Computed values

Calculations on BeGa2P2Se in Pmn21 with DFT-HSE06 yield a theoretical smallest direct gap of 2.38 eV and a mass per unit volume of 4.14 g/cc.

With r2SCANh, we obtain for monoclinic BaSiP₂ in C2/c a theoretical smallest direct gap of 2.08 eV, a theoretical Eg^SOC of 1.63 eV, a mass per unit volume of 3.71 g/cc and a formation energy with respect to competing phases of 53 meV atom⁻¹.

With DFT-r2SCAN, we obtain for triclinic Ti₃Al₃La₅O₁₈ in P1̄ a theoretical smallest direct gap of 3.15 eV.

Calculations on monoclinic BeSi₃B₂₁As₃ in Cm with r2SCAN+rVV10 yield a theoretical smallest direct gap of 1.71 eV.

Calculations on monoclinic Sn₄PbCa₃O₁₂ in Pm with DFT-HSE06 yield a theoretical smallest direct gap of 3.65 eV and a theoretical Eg^SOC of 2.94 eV.

Measurements on MgSiN2 (Pna21) find a density of 3140 kg/m³ (ceramic, 300 K). Measurements on MgSiN2 (Pna21) find a smallest direct gap of 6.35 eV (film, optical transmittance). With DFT-HSE06, we obtain for beta-NaFeO2-type magnesium silicon nitride a theoretical smallest direct gap of 6.00 eV, a mass per unit volume of 3.16 g/cc and a formation energy with respect to competing phases of -215 meV atom⁻¹.

Calculations on triclinic Ta₅La₄PbCs₃O₂₁ in P1 with DFT-HSE06 yield a theoretical smallest direct gap of 4.33 eV.

With r2SCAN+U+rVV10, we obtain for rhombohedral NiBa₃O₄ in R3̄ a theoretical smallest direct gap of 2.29 eV.

With DFT-HSE06, we obtain for monoclinic Mo₃Nb₂O₁₄ in Cm a theoretical smallest direct gap of 3.61 eV and a theoretical Eg^SOC of 3.11 eV.

Calculations on triclinic Mo₃MgS₄ in P1 with DFT-HSE06 yield a theoretical smallest direct gap of 2.08 eV and a theoretical Eg^SOC of 1.94 eV.

With DFT-HSE06, we obtain for triclinic Ni₄CuCa₃Sr₃O₁₅ in P1 a theoretical smallest direct gap of 2.17 eV.

Calculations on triclinic GaAgSi₃H₂Cl₃ in P1̄ with DFT-HSE06 yield a theoretical smallest direct gap of 3.05 eV.

Calculations on Cs9AsTe3 in Pm-3m with DFT-HSE06 yield a theoretical smallest direct gap of 1.25 eV and a theoretical Eg^SOC of 1.21 eV.

With DFT-HSE06, we obtain for monoclinic UB₄O₈ in C2/c a theoretical smallest direct gap of 3.34 eV, a mass per unit volume of 6.13 g/cc and a formation energy with respect to competing phases of 1 meV atom⁻¹.

Calculations on tetragonal Ti₂ThCu₂O₇ in P4₂2₁2 with DFT-HSE06 yield a theoretical smallest direct gap of 1.99 eV, a theoretical Eg^SOC of 1.99 eV, a mass per unit volume of 6.29 g/cc and a formation energy with respect to competing phases of 46 meV atom⁻¹.

Calculations on MgAs2O6 in P42/mnm with DFT-r2SCAN yield a theoretical smallest direct gap of 1.49 eV.

With HSEsol, we obtain for rhombohedral BeBaO₂ in R3̄c a theoretical smallest direct gap of 5.15 eV, a theoretical Eg^SOC of 5.13 eV and a mass per unit volume of 5.02 g/cc.

Experimentally, Mg2SiO4 (forsterite, Pnma) has an optical gap of 7.5 eV (single crystal, onset of absorption, possibly excitonic, band gap may be higher, optical transmission). Calculations on gamma-magnesium orthosilicate with DFT-HSE06 yield a theoretical smallest direct gap of 7.00 eV.

With DFT-HSE06, we obtain for tetragonal Sn₂TiO₆ in P4̄2₁m a theoretical smallest direct gap of 3.26 eV, a theoretical Eg^SOC of 3.27 eV, a mass per unit volume of 6.14 g/cc and a formation energy with respect to competing phases of 27 meV atom⁻¹.

With DFT-HSE06, we obtain for RbLiO2 in Pnma a theoretical smallest direct gap of 4.42 eV and a theoretical Eg^SOC of 4.42 eV.

Calculations on Ca4GeTeSeS3 in P4/nmm with r2SCAN+rVV10 yield a theoretical smallest direct gap of 0.30 eV.

With DFT-r2SCAN, we obtain for TiCl2F2 in I41/a a theoretical smallest direct gap of 2.84 eV.

With DFT-HSE06, we obtain for SnSi2O6 in C2/c a theoretical smallest direct gap of 5.31 eV and a theoretical Eg^SOC of 5.25 eV.

With r2SCAN+U, we obtain for triclinic Mo₃K₇O₁₃ in P1 a theoretical smallest direct gap of 2.00 eV.